Calculated properties

When tetragonal ErPO4 (space group I41/amd) is calculated with DFT (r2SCAN), the density is 6.25 g/cm³ and the energy above competing phases is -183 meV/atom.
We ran r2SCAN+rVV10 on Hg2NbS2 (space group Cmc21) and found that its volume is 22.1 Å³/atom.
We ran r2SCAN+rVV10 on cubic perovskite CsCaF3 (space group Pm-3m) and found that its energy of formation is -3.79 eV/atom.
When SbAsO4 (space group P21/m) is calculated with r2SCAN+D4, the net moment is 0.00 μB/atom.
We ran DFT (r2SCAN) on hexagonal SrGaGe (space group P-6m2) and found that its density is 5.14 g/cm³, its energy above competing phases is 21 meV/atom and its states at Fermi level is 0.34 per eV per atom.
When triclinic Li3Sc(BO3)2 (space group P1) is calculated with hybrid DFT (HSE06), the volume is 9.4 Å³/atom. Experiment gives Li3Sc(BO3)2 (P21/c) a volume of 9.69 Å³/atom (293 K, diffraction).
We ran DFT (r2SCAN) on orthorhombic Th2ReTc2Al (space group Cmcm) and found that its volume is 19.6 Å³/atom.
When orthorhombic Sr3Si3H2 (space group Cmcm) is calculated with DFT (PBEsol), the spin polarisation of the current, negative for the minority spin is 0.0 % and the ratio of the middle to the lowest plasma frequency is 1.9.
When monoclinic B2SO6 (space group C2) is calculated with r2SCAN+rVV10 (remark: without LO-TO splitting), the top optical phonon is 1506 cm-1.
We ran hybrid DFT (HSE06) on monoclinic Rb2TlH3S3 (space group Cm) and found that its volume is 26.5 Å³/atom.
When orthorhombic ReO3 (space group Cmcm) is calculated with phonons alone in r2SCAN, at 300 K, the mean free path of electrons at 300 K in r2SCAN is 8.7 nm.
We ran hybrid DFT (HSE06) on trigonal BiSnSbO6 (space group P312) and found that its net moment is 0.00 μB/atom.
When tetragonal TbNi2P2 (space group I4/mmm) is calculated with DFT (r2SCAN), the volume is 13.9 Å³/atom. Experimentally, it has a volume of 14.01 Å³/atom (diffraction).
When tetragonal Y2MgGa2 (space group P4/mbm) is calculated with DFT (r2SCAN), the width of the hyperbolic range of photon energy is 0.00 eV, the lightness L* is 74 and the least plasma energy over polarisations is 2.85 eV.
When orthorhombic Cs2OsO4F2 (space group Cmc21) is calculated with DFT (r2SCAN), the calculated band gap is 2.56 eV.
When rhombohedral CsTaO3 (space group R3m) is calculated with DFT (r2SCAN), the volume is 14.8 Å³/atom.
We ran r2SCAN+rVV10 on orthorhombic Ba5H2O2I4 (space group Cmcm) and found that its change of the mean refractive index with pressure is 28.73 10⁻³ per GPa, its largest stress-optic coefficient is 10.41 per TPa, its largest acousto-optic figure of merit for longitudinal sound is 37.1 10⁻¹⁵ s³/kg and its largest Brillouin figure n⁷p²/ρv is 448.1 10⁻⁹ m² s/kg.
When tetragonal Ta2Te (space group P4/nmm) is calculated with r2SCAN+D4, the volume is 21.8 Å³/atom.
We ran r2SCAN+rVV10 on Li2CdBr4 (space group I-42m) and found that its energy of formation is -1.39 eV/atom.
When LuB2C2 (space group P4/mbm) is calculated with DFT (r2SCAN), the net moment is 0.00 μB/atom.
We ran r2SCAN+rVV10 on hexagonal Ge2TeSe (space group P63mc) and found that its net moment is 0.00 μB/atom.
We ran PBEsol, Reuss's bound at 300 K on cubic La3LuO (space group Pm-3m) and found that its Reuss bulk modulus at 300 K by PBEsol is 58 GPa.
When orthorhombic Y3C4H2 (space group Cmmm) is calculated with DFT (r2SCAN), the net moment is 0.00 μB/atom.
When tetragonal Ho2CuSb4 (space group P42/nmc) is calculated with r2SCAN+rVV10, from the Fermi surface, the mean plasma frequency is 4.95 eV.